Simulation summary

CuSc17Ir6O36 (P1) by DFT-r2SCAN => computed E_g 0.1 eV
Sr3MgTe4 (P4/mmm) by DFT-HSE06 => computed E_g 2.1 eV
In4AlAs3Se3 (Pmm2) by DFT-HSE06 => computed E_g 1.1 eV
Cs2TeO2F4 (I4/mmm) by DFT-r2SCAN => computed E_g 4.0 eV
Sr2ZnMoO6 (P2_1/c) by DFT-HSE06 => computed E_g 3.6 eV [measured: Sr2ZnMoO6 (I4/m): band gap 2.7 eV (powder, diffuse reflectance)]
monoclinic lanthanum tantalate by DD-r²SCANH with spin-orbit coupling => computed E_g 5.8 eV
Zr7In3N2 (Cmmm) by DFT-r2SCAN => computed E_g 0.0 eV
Bi16Sn15RuO56 (P-1) by DFT-HSE06 => computed E_g 2.3 eV
Dy2Pd4Ga3 (Cmce) by DFT-r2SCAN (remark: 4f levels left out) => computed E_g 0.0 eV
scheelite-type calcium molybdate (I4_1/a) by DFT-HSE06 => computed E_g 4.9 eV [measured: band gap 3.87 eV (powder, optical band gap)]
scandium disilicate (P-1) by DFT-HSE06 => computed E_g 5.6 eV
Tl3HCl4 (Pmn21) by DFT-HSE06 => computed E_g 3.9 eV
Y2ReAl3 (P6_3/mmc) by r²SCAN+rVV10 => computed E_g 0.0 eV
MgHgTe2 (I-42d) by DD-r²SCANH with spin-orbit coupling => computed E_g 1.6 eV
FeAlO4 (P2_1/c) by DFT-HSE06 => computed E_g 1.1 eV
Hf7Zr(CN2)4N8 (P3m1) by r²SCANh => computed E_g 3.4 eV
LSAO (I4mm) by G0W0 with spin-orbit coupling => computed E_g 5.5 eV
GaSiO3 (P-31m) by DFT-HSE06 => computed E_g 5.4 eV
PbS3 (P2_1/m) by DFT-HSE06 => computed E_g 0.6 eV
Ba2VO4 (P2_1/c) by DFT-HSE06 => computed E_g 2.5 eV
Y4GeTe4 (C2/m) by r²SCAN+rVV10 => computed E_g 0.0 eV
NiW23N48 (C2) by DFT-HSE06 => computed E_g 0.7 eV
Ba2Sr(PO4)2 (R-3m) by DFT-HSE06 => computed E_g 7.2 eV
Bi2Te2O5(TeO3)2 (P21/c) by DFT-HSE06 => computed E_g 4.1 eV
BiTeSe (C2/m) by HSE06 with spin-orbit coupling => computed E_g 0.3 eV
Rb16Hg7NiF32 (Pmmm) by r²SCAN0 => computed E_g 4.7 eV
Sc2MoO6 (P4_2/mnm) by DFT-HSE06 => computed E_g 3.1 eV
Ni4ZnGa3 (R3) by DFT-r2SCAN => computed E_g 0.0 eV
ordered CsCuTe0.0625Se0.9375 (Fmm2) by HSEsol => computed E_g 2.6 eV
CaMg9Au2 (I4_1/amd) by DFT-HSE06 => computed E_g 0.0 eV
6H-perovskite Ba3MgSb2O9 by DFT-HSE06 => computed E_g 4.9 eV
Si24Se47S (P1) by rev-vdW-DF2 => computed E_g 1.4 eV